Calculated properties

RhAl₂Cu₂ (P4/m, #83), -1.5% biaxial strain in the (001) plane | mBEEF (remark: doubtful: it relaxed to a cell whose proportions differ from the given one's by over 8%) | DOS near EF (about ±0.2 eV): 0.345 states/eV per atom | energy difference ΔE with respect to the unstrained lattice: 6.397 meV/atom | half-trace of the in-plane stress tensor (compression negative): -2.374 GPa
ScP (P63/mmc), started as wurtzite | r2SCAN meta-GGA | formation energy: -1.47 eV atom⁻¹ [experimental value: ScP (Fm-3m): formation enthalpy = -343 kJ/mol, or -1.78 eV/atom (298 K, Knudsen effusion at 1767-2209 K)]
Ta₃Cr₂Mo₄ (P-3m1, #164), +1.5% uniaxial strain along [1-100] | r2SCAN meta-GGA | atomic volume: 15.5 Å³/atom
MnPtSeS₃ (Cm, #8) | rev-vdW-DF2 | atomic volume: 18.4 Å³/atom
PdMn (P4/mmm, #123) | r2SCAN meta-GGA | DOS near EF (about ±0.4 eV): 0.323 states/eV per atom | G_VRH: 60.42 GPa | Hill-averaged Young's modulus: 158.2 GPa | maximum atom-resolved spin moment: 4.137 Bohr magnetons | Poisson's ratio (Voigt–Reuss–Hill average): 0.309 | longitudinal sound velocity vl (polycrystalline): 4.931 km/s [experimental value: PdMn (CuAuI type, P4/mmm): ordered moment = 4.4 μB (for Mn, 298 K, neutron diffraction)]
Ba₂CaWO₆ (Fm-3m, #225) | MACE-MPA-0 (machine-learned potential) | atomic volume: 15.5 Å³/atom [experimental value: Ba2CaWO6 (I4/m): volume = 14.81 Å³/atom (diffraction)]
C₈H₁₂O₄ (P-1, #2), at 8 GPa | rVV10 | minimum optical phonon frequency ω_min at the Γ point (imaginary modes negative): 103.9 cm^-1
V2GaS4 (I41/amd) | PET-OMat-S (machine-learned potential) | G_VRH: 32.36 GPa | Hill-averaged Young's modulus: 86.58 GPa | Poisson's ratio (Voigt–Reuss–Hill average): 0.338 | longitudinal sound velocity vl (polycrystalline): 5.871 km/s | aggregate shear-wave velocity VS: 2.906 km/s | Debye temperature (elastic): 366.8 K
C₆H₁₁AuCl₂S₃ (P2₁2₁2₁, #19), +2% uniaxial strain along [001] | r2SCAN+D3(BJ)-ATM | atomic volume: 12.3 Å³/atom [experimental value: unstrained C6H11AuCl2S3 (P212121): volume = 12.47 Å³/atom (173 K, diffraction)]
Ca₂NiN₂ (I4/mmm, #139) | HSE06 hybrid DFT | magnetic moment per atom: 0.00 μB per atom
Ti₂Se₃Te (P-6m2, #187), -1.2% uniaxial strain along [0001] | HSE06+D3(BJ) | DOS near EF (about ±0.4 eV): 0.270 states/eV per atom
Ti₅Pt₄NiGe₅ (R3m, #160) | SCAN+rVV10 (remark: doubtful: it includes the strain energy of another functional's geometry) | formation energy: -1.10 eV atom⁻¹
Mn7Ni (I4/mmm) | r2SCAN meta-GGA (remark: not the ground state; doubtful) | atomic volume: 10.4 Å³/atom
LiSbS₂ (Pnma, #62), at 3 GPa | DFT (PBEsol) | atomic volume: 20.0 Å³/atom
VSCl (C2/m, #12), -0.8% uniaxial strain along [010] | r2SCAN+D3(BJ) | atomic volume: 18.1 Å³/atom
CuAgP2O4 (P1) | MACE-MPA-0 (machine-learned potential) (remark: without LO-TO splitting) | maximum zone-center phonon frequency (no LO-TO splitting): 1004 cm^-1